[BLYP] MgCuO2 (P4/mmm): calculated band gap = 0.00 eV
[PET-OMAD-S (machine-learned potential)] ZrGeO4 (I41/a): volume = 10.4 Å³ per atom [measured: volume 10.41 Å³/atom (diffraction)]